Ba3P2O8 (R-3m): theory against experiment

### Lattice constant c
| source | value | notes |
|---|---|---|
| HSE06 hybrid DFT | 21.04 Å | calculated |
| DFT (PBEsol) | 21.01 Å | calculated |
| r2SCAN meta-GGA | 21.06 Å | calculated |
| expt. | 21 Å | single crystal, single-crystal diffraction |
| expt. | 20.988 Å | 300 K, diffraction |
| expt. | 20.961 Å | diffraction |

### Volume
| source | value | notes |
|---|---|---|
| r2SCAN meta-GGA | 14.73 Å³/atom | calculated |
| AM05 | 14.61 Å³/atom | calculated |
| SevenNet-0 (machine-learned potential) | 15.36 Å³/atom | calculated |
| PET-OMAD-S (machine-learned potential) | 14.53 Å³/atom | calculated |
| HSE06 hybrid DFT | 14.75 Å³/atom | calculated |
| SevenNet-l3i5+D3(BJ) (machine-learned potential) | 14.9 Å³/atom | calculated |
| DFT-LDA | 13.83 Å³/atom | calculated |
| AFQMC on the volume (with the RPA's size correction) | 14.55 Å³/atom | calculated |
| DFT (PBE) | 15.18 Å³/atom | calculated |
| r2SCAN+rVV10 | 14.49 Å³/atom | calculated |
| DFT (PBEsol) | 14.4 Å³/atom | calculated |
| MACE-MPA-0 (machine-learned potential) | 15.22 Å³/atom | calculated |
| r2SCAN+D3(BJ)-ATM | 14.58 Å³/atom | calculated |
| expt. | 14.63 Å³/atom | 300 K, diffraction |

### Highest zone-center phonon (calculated without LO-TO splitting)
| source | value | notes |
|---|---|---|
| r2SCAN meta-GGA | 1045 cm⁻¹ | calculated |
| r2SCAN+D3(BJ)-ATM | 1049 cm⁻¹ | calculated |
| DFT (PBEsol) | 1021 cm⁻¹ | calculated |
| expt. | 1043 cm⁻¹ | powder, Raman |